DFT results

formula	symmetry	case	method	remark	result	experimental value
SrPbTi2O6	P4/mmm	+1% biaxial strain in the (001) plane	DFT (PBE)	doubtful	hole effective mass mh* harmonically averaged over directions 1.725 m0	-
Ca₂PF	P3̄m1	-	GLLB-SC	doubtful	hole effective mass mh* harmonically averaged over directions 0.753 m0	-
La₄O₄SSe	P2/m	(001) plane strained biaxially by +2.4%	DFT (PBE)	-	hole effective mass mh* harmonically averaged over directions 1.115 m0; E_strain 11.36 meV/atom; mean in-plane stress σ∥ (positive = tensile) 3.606 GPa	-
MgGeSi₂O₆	R3	-	rev-vdW-DF2	-	hole effective mass mh* harmonically averaged over directions 1.276 m0	-
Zr₆HfGeO₁₆	C2	-	DFT (PBE)	doubtful	hole effective mass mh* harmonically averaged over directions 2.245 m0	-
Ga₃AlIn₂N₆	P31m	-	r2SCAN meta-GGA	-	hole effective mass mh* harmonically averaged over directions 0.435 m0	-
cubic strontium zirconate	Pm3̄m	at 5 gigapascals	LAK	doubtful	hole effective mass mh* harmonically averaged over directions 1.280 m0	-
monoclinic ZrO2	P21/c	-3% biaxial strain in the (001) plane	DFT-LDA	doubtful	hole effective mass mh* harmonically averaged over directions 2.075 m0	-
In3GaSe3S	P3m1	-	PBEsol+D3	-	hole effective mass mh* harmonically averaged over directions 0.137 m0	-
ordered KCl₀.₅Br₀.₅	P4/mmm	at 4.5 gigapascals	DFT (PBE)	-	hole effective mass mh* harmonically averaged over directions 1.171 m0	-
ordered Sn₀.₅Ge₀.₅O	P4/nmm	-	r²SCAN+rVV10	-	hole effective mass mh* harmonically averaged over directions 0.880 m0	-
H₄MnO₂BrCl	Cm	under uniaxial strain of +0.5% in the [010] direction	DFT (PBE)	doubtful	hole effective mass mh* harmonically averaged over directions 2.051 m0	-
BaSrZr2O6	Amm2	-	PBE+U	doubtful	hole effective mass mh* harmonically averaged over directions 1.323 m0	-
SnSi3C4	Amm2	-1.6% uniaxial strain along [100]	DFT-LDA	-	hole effective mass mh* harmonically averaged over directions 0.475 m0	-
3R-WS2	R3m	-2.25% biaxial strain in the (0001) plane	GFN1-xTB (tight binding)	-	hole effective mass mh* harmonically averaged over directions 0.705 m0; E_strain 13.54 meV/atom; mean in-plane stress σ∥ (positive = tensile) -5.923 GPa	WS2 (single layer, P63/mmc): hole mass 0.4 m_e (monolayer, film, 110 K, ARPES)
wurtzite cadmium selenide	-	(0001) plane strained biaxially by +2.4%, remaining dimensions unchanged	PBE+D3(BJ)	-	hole effective mass mh* harmonically averaged over directions 0.177 m0; E_strain 10.50 meV/atom; mean in-plane stress σ∥ (positive = tensile) 2.470 GPa	unstrained CdSe (P63mc): hole mass 0.6 m_e
MnSiO₃ (manganese metasilicate)	R3̄	-	DFT (PBEsol)	doubtful	hole effective mass mh* harmonically averaged over directions 3.977 m0	-
TaVO₅	Pm	same cell size and shape as TaNbO₅	BLYP	-	hole effective mass mh* harmonically averaged over directions 2.731 m0	-
RuO₄ (ruthenium tetroxide)	C2/c	-	r²SCAN+rVV10	doubtful	hole effective mass mh* harmonically averaged over directions 2.372 m0	-
AlAsO4	I-4	+1.6% biaxial strain in the (001) plane, other dimensions held	DFT (PBEsol)	doubtful	hole effective mass mh* harmonically averaged over directions 8.001 m0	-
Ag₂TaNbO₆	R3	-	DFT (PBEsol)	-	hole effective mass mh* harmonically averaged over directions 1.780 m0	-
Pb2P2S7	C2	-1% uniaxial strain along [001]	DFT (PBEsol)	-	hole effective mass mh* harmonically averaged over directions 0.980 m0; E_strain 0.112 meV/atom; uniaxial stress (+ tensile, − compressive) -0.145 GPa	-
La₃NbO₇	Cmcm	uniaxial ε_[100] = +2.4%, ε⊥ = 0	DFT-LDA	-	hole effective mass mh* harmonically averaged over directions 1.958 m0; E_strain 6.483 meV/atom; uniaxial stress (+ tensile, − compressive) 6.348 GPa	-
Sr₃Ti₂HfO₉	P4/mmm	-	revPBE+U	-	hole effective mass mh* harmonically averaged over directions 1.528 m0	-